{"compound": "half-Heusler TiRhSb", "space_group": "F-43m", "method": "DFT-HSE06", "calculated smallest valence-to-conduction band separation at the same k-point [eV]": 2.38}
{"compound": "CaMg2As2", "space_group": "P-3m1", "method": "DFT-HSE06", "calculated smallest valence-to-conduction band separation at the same k-point [eV]": 2.40, "ρ [g/cc]": 3.39, "energy relative to competing phases [meV/atom]": -105, "measured": "density 3.4 g/cm³ (Al2CaSi2 type, X-ray density)"}
{"compound": "RaSiO3", "space_group": "P-1, No. 2", "method": "DFT-HSE06", "calculated smallest valence-to-conduction band separation at the same k-point [eV]": 5.38}
{"compound": "CuZn2AlS4", "space_group": "I-4, No. 82", "method": "DFT-r2SCAN", "calculated smallest valence-to-conduction band separation at the same k-point [eV]": 2.18}
{"compound": "CsYMnSe3", "space_group": "Cmcm, No. 63", "method": "DFT-HSE06", "calculated smallest valence-to-conduction band separation at the same k-point [eV]": 3.07}
{"compound": "KVN2", "space_group": "Fd-3m, No. 227", "method": "DFT-r2SCAN", "calculated smallest valence-to-conduction band separation at the same k-point [eV]": 0.80}
{"compound": "KNa3WO5", "space_group": "C2/m, No. 12", "method": "DFT-HSE06", "calculated smallest valence-to-conduction band separation at the same k-point [eV]": 5.38}
{"compound": "Sr5P2O2", "space_group": "P4/mmm", "method": "DFT-HSE06", "calculated smallest valence-to-conduction band separation at the same k-point [eV]": 1.79}
{"compound": "enargite Cu3AsS4", "method": "DFT-HSE06", "calculated smallest valence-to-conduction band separation at the same k-point [eV]": 1.29, "ρ [g/cc]": 4.43, "energy relative to competing phases [meV/atom]": -34, "measured": "smallest direct gap 1.44 eV (optical and photocurrent spectra), density 4.45 g/cm³ (enargite)"}
{"compound": "Ba3Al3N5", "space_group": "P-1", "method": "DFT-HSE06", "calculated smallest valence-to-conduction band separation at the same k-point [eV]": 2.94, "calculated band-gap energy (incl. SOC) [eV]": 2.80}
{"compound": "CoCrO4", "space_group": "Cmcm", "method": "DFT-HSE06", "calculated smallest valence-to-conduction band separation at the same k-point [eV]": 2.73, "ρ [g/cc]": 4.02, "energy relative to competing phases [meV/atom]": 80, "measured": "CoCrO4 (phase not stated): density 4 g/cm³ (298 K)"}
{"compound": "LiAgGa2Se4", "space_group": "I-4, No. 82", "method": "r2SCAN+rVV10", "calculated smallest valence-to-conduction band separation at the same k-point [eV]": 1.81, "measured": "Li0.5Ag0.5GaSe2 (alloy, I-42d): band gap 2.2 eV"}
{"compound": "BaFe2(SeO3)4", "space_group": "P2/c, No. 13", "method": "DFT-HSE06", "calculated smallest valence-to-conduction band separation at the same k-point [eV]": 3.52, "ρ [g/cc]": 4.41, "energy relative to competing phases [meV/atom]": -22}
{"compound": "NaLa(CO3)2", "space_group": "Pmc2_1, No. 26", "method": "DFT-HSE06", "calculated smallest valence-to-conduction band separation at the same k-point [eV]": 6.76}
{"compound": "Ba6N3H2Br", "space_group": "P-3m1, No. 164", "method": "DFT-HSE06", "calculated smallest valence-to-conduction band separation at the same k-point [eV]": 2.00}
{"compound": "MgBe2N2", "space_group": "P-3m1, No. 164", "method": "DFT-HSE06", "calculated smallest valence-to-conduction band separation at the same k-point [eV]": 6.56}